{"formula": "spinel LiTi2O4", "sg": "Fd-3m", "xc": "DFT (r2SCAN)", "B0 [GPa]": 140}
{"formula": "Gd₂Ni₂O₅", "sg": "Cc, monoclinic", "xc": "r2SCAN+U", "B0 [GPa]": 140}
{"formula": "Ca₂Pd₂Sn", "sg": "C2/c, monoclinic", "xc": "DFT (r2SCAN)", "B0 [GPa]": 66}
{"formula": "LaCrTeO6", "sg": "P-31c", "xc": "DFT (r2SCAN)", "B0 [GPa]": 147}
{"formula": "BaTi₂O₅ (barium dititanate)", "sg": "C2, monoclinic", "xc": "DFT (r2SCAN)", "B0 [GPa]": 132}
{"formula": "orthorhombic iron tetraboride", "measured": "bulk modulus 252 GPa (orthorhombic Pnnm, 300 K, single crystal X-ray diffraction in diamond anvil cell)", "xc": "DFT (r2SCAN)", "B0 [GPa]": 283}
{"formula": "CuGeAsTe", "sg": "Pca21", "xc": "r2SCAN+rVV10", "B0 [GPa]": 66}
{"formula": "Ta₃Nb₂Ru", "sg": "Imma, orthorhombic", "xc": "DFT (r2SCAN)", "B0 [GPa]": 215}
{"formula": "PdSnSe2", "sg": "R-3m", "xc": "r2SCAN+rVV10", "B0 [GPa]": 85}
{"formula": "K2Zr2O5", "sg": "Pnna", "xc": "r2SCAN+rVV10", "B0 [GPa]": 92}
{"formula": "ScSbS₃", "sg": "P2₁/m, monoclinic", "xc": "DFT (r2SCAN)", "B0 [GPa]": 25}
{"formula": "Zr₃₂C₃₁", "sg": "Pm-3m, cubic", "xc": "DFT (r2SCAN)", "B0 [GPa]": 224}
{"formula": "CdCo2O4", "sg": "Fd-3m", "xc": "r2SCAN+U", "B0 [GPa]": 209}
{"formula": "CaLa₂C", "sg": "P-3m1, trigonal", "xc": "DFT (PBEsol)", "B0 [GPa]": 32}
{"formula": "Y₂Fe₂Si₂C", "sg": "C2/m, monoclinic", "xc": "DFT (PBEsol)", "B0 [GPa]": 139}
{"formula": "Mg₂Ag₆Sb", "sg": "P4₂/mnm, tetragonal", "xc": "DFT (r2SCAN)", "B0 [GPa]": 82}